Calculated properties

PBEsol predicts that pyrophanite (MnTiO3) in R-3 has a maximum site-projected spin moment of 4.186 μB. In the lab, MnTiO3 (R-3) shows an ordered moment of 4.55 μB (I, for Mn, neutron diffraction).
MS2 gives a two-dimensional crystal of vanadium sulfide (VS$_2$) (in the unit cell of WS$_2$) a maximum site-projected spin moment of 0.910 μB.
revPBE predicts that Mo$_2$Co intermetallic in Fm$\bar{3}$m (remark: not the ground state; doubtful) has a maximum site-projected spin moment of 0.701 μB.
r²SCAN gives potassium thallium manganese fluoride (KTl$_2$MnF$_6$) in P$\bar{1}$ a maximum site-projected spin moment of 3.750 μB.
PBEsol+U gives VO in R-3m (+1% uniaxial strain along [0001]) a maximum site-projected spin moment of 2.539 μB.
r²SCAN gives calcite-type NiCO$_3$ (-0.5% isotropic strain within the (0001) plane) a maximum site-projected spin moment of 1.679 μB, a strain energy per atom of 0.567 meV atom⁻¹ and an average in-plane normal stress (+ tensile, − compressive) of -1.694 GPa. When NiCO3 (R-3c) is measured, the ordered moment is 1.9 μB (for Ni, at 4.5 K, by neutron diffraction, on a powder).
rVV10+U predicts that YBiCr2O6 in R3 (on the lattice of BiSbCr2O6) has a maximum site-projected spin moment of 2.990 μB.
HSEsol gives CsCl-type CoSi in Pm$\bar{3}$m a maximum site-projected spin moment of 1.010 μB.
HSE06 predicts that MoVS$_2$Te$_2$ in P3m1 has a maximum site-projected spin moment of 1.049 μB.
PBE+U predicts that ramsdellite MnO$_2$ in Pnma (+3% isotropic strain within the (001) plane) has a maximum site-projected spin moment of 2.953 μB. In experiments on unstrained MnO2 (P42/mnm), the ordered moment is 2.34 μB (for Mn).
PBE predicts that Ir$_2$CoAl$_3$ intermetallic in C2/m (+2.4% strain along the [010] axis, no transverse cell relaxation) has a maximum site-projected spin moment of 0.198 μB.
PBE+U gives Mn3LaSrO7 in P21 a maximum site-projected spin moment of 3.850 μB.
SCAN gives cubic double perovskite Sr$_2$NiWO$_6$ a maximum site-projected spin moment of 1.687 μB. Experiment gives Sr2NiWO6 (tetragonal B-site ordered double perovskite, I4/m) an ordered moment of 1.9 μB (for Ni, 1.5 K, neutron powder diffraction).
PBEsol predicts that MnGeO$_3$ ilmenite has a maximum site-projected spin moment of 4.279 μB. When MnGeO3 (R-3) is measured, the ordered moment is 4.6 μB (for Mn, 4.2 K, time-of-flight neutron powder diffraction).
PBEsol gives MnZn$_4$ intermetallic in Im$\bar{3}$m (remark: not the ground state) a maximum site-projected spin moment of 2.689 μB.
HSE06 gives gadolinium gallium oxide (GdGaO$_3$) in C2/m a maximum site-projected spin moment of 6.865 μB.